Calculated properties

| formula | symmetry | case | method | remark | result | measured |
|---|---|---|---|---|---|---|
| CaAg2GeS4 | I222 | - | HSE | - | ΔHf -0.8 eV/atom | - |
| YScInN3 | #44 | - | mBEEF | - | me* 0.45 mₑ | - |
| PbGeO4 | Pnc2 | on the lattice of SnGeO4 | HSE | - | computed energy band gap 2.3 eV | - |
| calcium cyanamide (CaCN2) | #166 | - | MS2 | - | ΔHf -0.9 eV/atom | formation enthalpy -352 kJ/mol, or -0.912 eV/atom (298 K) |
| NiRhAl2 | #160 | constrained to the NiAgAl2 lattice | HSE | - | minimum optical phonon frequency ω_min at the Γ point (imaginary modes negative) 62.33 cm^-1 | - |
| La2InSbTe6 | #8 | - | B3LYP | - | computed min. direct gap 1.559 eV | - |
| LaCu2P2 | P-3m1 | - | GGA-PBEsol | - | computed energy band gap 0.0 eV | - |
| tantalum phosphide (TaP) | #109 | uniaxial strain ∥ [001]: -3.6% | GGA-PBEsol | - | average volume per atom 15 Å³ per atom | - |
| MgZn2O3 | I-4m2 | - | r²SCAN | - | average lattice thermal conductivity at 300 K 32.79 W m-1 K-1; 300 K lattice thermal conductivity (LTC) transverse to the c axis 36.71 W m-1 K-1; average lattice thermal conductivity of the isotopically pure crystal at 300 K 35.44 W m-1 K-1 | - |
| AgAuN4Te2 | #2 | uniaxial strain ∥ [010]: +1.5% | HISS | - | computed min. direct gap 1.250 eV | - |
| PbHg2Zn2Se5 | #119 | - | r²SCAN | - | me* 0.14 mₑ | - |
| SrLi6F8 | R-3 | - | GGA-PBEsol | doubtful | hole effective mass (harmonic mean over directions) 4.051 mₑ | - |
| Ca3GaO | #221 | - | v2-sregTM | - | electronic density of states near the Fermi level (within about 0.2 eV) 0.719 states/eV per atom | - |
| Hf2TiN | #71 | - | MN15-L | - | electronic density of states near the Fermi level (within about 0.2 eV) 0.465 states/eV per atom; mean magnitude of the group velocity on the Fermi surface 3.987 10⁵ m/s | - |
| Al2In2PAsSb2 | #42 | uniaxial strain ∥ [100]: -1% | TASK | - | computed min. direct gap 1.139 eV | - |
| magnesium telluride (MgTe) | #160 | - | B3LYP | - | computed energy band gap 3.7 eV | MgTe (phase not stated): band gap 3.49 eV |
| delafossite CuInO2 | R-3m | - | PET-MAD-S 1.6+D3(BJ) (machine-learned potential) | - | average lattice thermal conductivity at 300 K 17.20 W m-1 K-1; 300 K lattice thermal conductivity (LTC) transverse to the c axis 14.44 W m-1 K-1; κph ∥ c at 300 K 22.70 W m-1 K-1; average lattice thermal conductivity of the isotopically pure crystal at 300 K 17.51 W m-1 K-1 | - |
| HfCuPd3Zn | #160 | constrained to the HfMn3CuZn lattice | r²SCAN | - | electronic density of states near the Fermi level (within about 0.2 eV) 0.453 states/eV per atom | - |
| Zn2Al3 | #166 | - | r²SCAN | - | crystallographic density Dx 4.560 g/cc; mean nearest-neighbour distance 2.767 angstrom; lattice parameter a 2.801 angstrom; average of the 12 shortest interatomic distances from the Zn site 2.786 angstrom | - |
| La3Au | P4/mmm | - | GGA-PBEsol | - | average volume per atom 29 Å³ per atom | - |
| tellurium trioxide (TeO3) | #182 | - | HSE | - | computed min. direct gap 2.080 eV | - |
| CaTiF5 | #15 | - | HSE | - | total magnetic moment per atom 0.1 Bohr magnetons per atom | - |
| gamma'-molybdenum monocarbide | - | external pressure of 4 GPa | GGA-PBEsol | - | electronic density of states near the Fermi level (within about 0.2 eV) 0.343 states/eV per atom | - |
| indium sulphide (In2S3) | #167 | under biaxial strain of +1% in the (10-10) plane | HSE | - | average volume per atom 22 Å³ per atom | unstrained In2S3 (R-3c): volume 21.83 Å³/atom (diffraction) |
| LuAuOSe | Cmme | - | MACE-MPA-0 (machine-learned potential) | - | average volume per atom 18 Å³ per atom | - |
| D019 WCo3 | #194 | uniaxial strain ∥ [0001]: -2% | WC | - | electronic density of states near the Fermi level (within about 0.2 eV) 0.738 states/eV per atom; spin polarization near EF -4.35 %; highest spin magnetic moment among all atomic sites 0.326 Bohr magnetons | - |
| Rh5Co | P4/mmm | at 1.5 GPa | PBEsol+DMFT | - | largest local d moment surviving at long times in the paramagnet 0.892 Bohr magnetons; largest unscreened (instantaneous) d-shell local moment 1.719 Bohr magnetons; m*/m_band 1.610 | - |
| monoclinic digallium triselenide | - | biaxially strained by +1.6% in the (001) plane, cell otherwise fixed | GGA-PBEsol | doubtful | total (electronic + ionic) dielectric constant 12 | - |
| LiSrAs | #194 | - | GGA-PBEsol | - | minimum optical phonon frequency ω_min at the Γ point (imaginary modes negative) 85.86 cm^-1 | - |
| CoRh2Ni3Zn6 | Immm | - | MACE-MPA-0 (machine-learned potential) | - | Voigt–Reuss–Hill shear modulus 50.38 GPa; Young's modulus (Voigt–Reuss–Hill average) 136.2 GPa; Γ-point frequency of the computational cell's topmost phonon branch 239.9 cm^-1; energy relative to the composition-weighted average of RhNiZn2 and CoNiZn2 in their Fm-3m forms 2.652 meV/atom; νH 0.352; longitudinal sound velocity vl (polycrystalline) 4.939 km s⁻¹ | - |
| Mo2P3 | #187 | - | HSE | - | computed energy band gap 0.0 eV | - |
| Sr2BiInS5 | #36 | - | AM05 | doubtful: it includes the strain energy of another functional's geometry | ΔHf -1.3 eV/atom | - |